Compound; Space group; Case; Functional; Remark; Result; measured
Cs3Bi intermetallic; Fm-3m; -; mBJ; -; harmonic mean of the directional hole effective masses 0.909 m_0; -
baddeleyite-type TaNO; -; -; r²SCAN; -; cell volume per atom 10.7 Å3/atom; volume = 10.76 Å³/atom (diffraction)
CsCl-type ScRu; -; -; PBEsol; -; cell volume per atom 15.9 Å3/atom; volume = 16.43 Å³/atom (diffraction)
MnSb2Se4; C2/m; spins alternating (001) planes; LDA; -; largest local magnetic moment (spin contribution) 4.120 μ_B; -
WSeTe; -; 2D sheet, +2.4% biaxial strain in its plane; rev-vdW-DF2; -; theoretical minimum direct band gap 1.126 eV; -
CdZn4S4Se; R3m; +4.5% shear strain between [1-100] and [0001]; PBEsol; -; average electron effective mass 0.11 m_0; -
VBr2 (vanadium bromide); P-3m1; -; PBE+D3(BJ); not the ground state; average electron effective mass 1.07 m_0; -
Al2Ga2P3As; Pm; +1.6% uniaxial strain along [100], other dimensions held; GFN1-xTB (tight binding); -; "elastic strain energy 2.369 meV atom⁻¹; axial stress under uniaxial loading (tensile positive) 2.109 GPa"; -
CeAu4Si2 (cerium gold silicide); Cmmm; -3% biaxial strain in the (100) plane; SevenNet-l3i5 (machine-learned potential); -; "elastic strain energy 12.80 meV atom⁻¹; mean in-plane stress (negative in compression) -3.877 GPa"; -
YLuO3 (yttrium lutetium oxide); P3m1; -2% biaxial strain in the (11-20) plane; PET-MAD-S 1.6 (machine-learned potential); -; cell volume per atom 12.8 Å3/atom; -
TaZr2CN2; P3m1; at 6 GPa; TPSS; -; total DOS at the Fermi energy 0.281 states/eV per atom; -
TiVO4 (titanium vanadium oxide); I-4m2; -; PBEsol+U; -; "density of states N(E) averaged over approximately EF ± 0.2 eV 0.521 states/eV per atom; spin polarization near EF 100 %; largest local magnetic moment (spin contribution) 1.109 μ_B"; -